We ran SCAN on tetragonal Lu3O4I [P4/mmm] and found that its m_e* is 0.79 m_0.
When C7H13Cl2N [P212121] (at 2 GPa) is calculated with r2SCAN+D3(BJ), the cell volume per atom is 8.2 Å³ per atom. As measured, C7H13Cl2N (P212121) at ambient pressure has a volume of 9.96 Å³/atom (293 K, diffraction).
When TiNiO3 [R3c] is calculated with DFT (r2SCAN) (remark: not the ground state), the elastic tensor component C44 is 78.59 GPa, the largest local magnetic moment (spin contribution) is 1.636 μ_B, the isotropic Poisson ratio (VRH) is 0.317, the speed of sound (longitudinal, polycrystalline) is 7.867 km s⁻¹, the speed of sound (shear waves, polycrystal) is 4.074 km s⁻¹ and the elastic-constant Debye temperature T_D is 629.9 K. In experiments on TiNiO3 (R-3), the ordered moment is 2.3 μB (for Ni, neutron diffraction).
We ran vdW-DF-cx on monoclinic C24H28N2O4 [C2/c] (at 1 GPa) and found that its direction-averaged hole mass m_h (harmonic mean) is 3.398 m_0.
We ran WC on LuF3 [Pm-3m] (+1.2% uniaxial strain along [001]) and found that its cell volume per atom is 19.6 Å³ per atom.
We ran hybrid DFT (HSE06) on monoclinic Ca4NiPd3Zn2 [C2] and found that its formation enthalpy is -0.62 eV/atom.
We ran DFT (PBEsol) on orthorhombic Pt4Co2PdNi [Amm2] and found that its ρ is 16.38 g cm⁻³, its average nearest-neighbour interatomic distance is 2.622 Å, its unit-cell edge length a is 4.356 Å, its lattice parameter b is 5.383 Å, its c is 9.191 Å and its average distance from the Pt site to its 12 nearest neighbors is 2.675 Å.
We ran MACE-MPA-0 (machine-learned potential) on tetragonal TiRu2Ni [P4/mmm] and found that its elastic tensor component C44 is 126.3 GPa, its isotropic Poisson ratio (VRH) is 0.332, its speed of sound (longitudinal, polycrystalline) is 5.594 km s⁻¹, its speed of sound (shear waves, polycrystal) is 2.803 km s⁻¹ and its elastic-constant Debye temperature T_D is 394.1 K.